DFT results

crystal  symmetry  case  observed  functional  remark  static dielectric constant
cubic perovskite CsCaF3  -  +1.12% [110]/[001] shear strain  -  DFT-PBEsol  -  10
Si clathrate VIII  -  -  Si (amorphous): static permittivity = 12  DFT-PBE  -  12
cubic BaZrO3  Pm-3m  -1% equibiaxial strain in (111)  unstrained BaZrO3 (cubic perovskite, Pm-3m): static permittivity = 40 (ceramic, 10 K, dielectric spectroscopy)  DFT-PBE  -  69
ScInN2  R-3m  -  -  DFT-PBEsol  -  43
ZrPtGe  F-43m  -  -  DFT-PBEsol  -  21
AlSb  F-43m  -  static permittivity = 12.04  DFT-r2SCAN  -  12
LiBiO3  R-3  -  -  DFT-PBEsol  -  14
shcherbinaite (V2O5)  -  -  static permittivity = 14  PBE+D3(BJ)  -  18
HfZrO4  P-4m2  -  Hf0.5Zr0.5O2 (alloy, mixed orthorhombic/tetragonal): static permittivity = 36 (298 K, 10 nm ALD film, oxygen-rich (10 s ozone dose), 1 kHz, zero bias, small-signal capacitance)  DFT-PBEsol  -  55
CuAlTi2O6  R3  -2.25% equibiaxial strain in (0001)  -  DFT-r2SCAN  doubtful  24
RbO3Cl  R3m  -  -  DFT-PBE  -  6
ZrO2  P42/nmc  +2.4% uniaxial strain along [110]  unstrained ZrO2 (tetragonal, P42/nmc): static permittivity = 26 (ceramic, 298 K, at 100 kHz)  DFT-PBEsol  -  71
GaF3  R-3c  on the lattice of AlF3  -  DFT-PBEsol  -  7
GaAlP2  P-4m2  -2.4% equibiaxial strain in (100)  -  DFT-PBEsol  doubtful  11
Na2PdC2  P-3m1  biaxially strained by +2.4% in the (0001) plane, cell otherwise fixed  -  DFT-PBEsol  doubtful  13
tetragonal LiYO2  I4_1/amd  -  -  DFT-PBEsol  -  28